DFT results

| Crystal | Space group | System | Method | Theoretical band gap [eV] | measured |
|---|---|---|---|---|---|
| KSbS2 | C2/c | (001) surface, 5.8 Å film | PBE0@PBE | 2.90 | bulk KSbS2 (C2/c): band gap 1.67 eV (polycrystal, 300 K, database entry flagged as not calculated) |
| ScAlNb2O8 | C222 | - | HSE06 hybrid DFT | 3.25 | - |